Computed values

HSE06 hybrid DFT gives triclinic Bi₂Cs₂O₅ (space group P1) a theoretical band gap of 2.63 eV. HSE12s+SOC predicts that hexagonal WNb₄CN₄ (space group P-6m2) has a volume of 10.6 Å³/atom. PET-OMAD-S (machine-learned potential) predicts that LaLuZrGa2 (space group F222) has a highest zone-centre vibration of the computed cell of 208.4 cm⁻¹ and an energy of mixing from LaLu2Ga2 and LaZr2Ga2 in the I4/mmm structure of 62.29 meV/atom. PET-OMat-S (machine-learned potential) gives Ba2Zn2SiPb (space group P-6m2) (+2.25% shear strain between [1-100] and [11-20]) an energy relative to the unstrained cell of 1.001 meV/atom and a shear stress of 0.473 GPa. r2SCAN meta-GGA gives tetragonal GaAuZr₄ (space group I422) a lattice constant a of 6.792 Å, a lattice constant c of 5.402 Å, a density of 8.416 g/cm³, a mean distance to the nearest neighbour of 2.838 Å and a mean distance from Au to its 2 nearest neighbours of 2.701 Å. r²SCAN+D3(BJ)-ATM gives Mg2SO (space group Cmmm) (+3.6% shear strain between [010] and [100]) a lowest optical phonon at the zone centre (negative if imaginary) of 60.40 cm⁻¹, a mean electronic relative permittivity of 3.428 and a long-wavelength refractive index (mean over directions) of 1.851. r2SCAN meta-GGA gives fergusonite lanthanum niobate (space group C2/c) (biaxial ε∥ = +2.4%, (001) plane) a static dielectric constant of 16.7. Experimentally, unstrained LaNbO4 (C2/c) has a static permittivity of 19.3 (ceramic, at microwave frequency). HSE06 hybrid DFT gives CaRh2GaSi (space group I4mm) a lowest optical phonon at the zone centre (negative if imaginary) of 158.0 cm⁻¹. SevenNet-0 (machine-learned potential) predicts that WPdNi2Ge2 (space group P4mm) has a lowest optical phonon at the zone centre (negative if imaginary) of 34.41 cm⁻¹. PBEsol0 predicts that hexagonal PbTe (lead telluride) (space group P6₃/mmc) (under uniaxial strain of -1.6% in the [11-20] direction) has a volume of 33.6 Å³/atom. Experimentally, unstrained PbTe (Fm-3m) has a volume of 33.36 Å³/atom (120 K, diffraction). r2SCAN meta-GGA predicts that hexagonal CoB (cobalt monoboride) (space group P6₃/mmc) (in the IrB lattice) has a mean distance to the nearest neighbour of 2.121 Å and a mean distance from the Co site to its 6 nearest neighbours of 2.245 Å. PET-OMat-S (machine-learned potential) predicts that monoclinic MoTa₄Ti (space group C2/m) (under uniaxial strain of +1.5% in the [100] direction) (remark: without LO-TO splitting) has a highest zone-center phonon frequency of 224 cm-1.